Mn7Sb10O18Br8 (P-1): theory against experiment

Volume. Calculations give 19.34 Å³/atom with r2SCAN+U+rVV10. Experiment gives 19.50 Å³/atom (293 K, diffraction).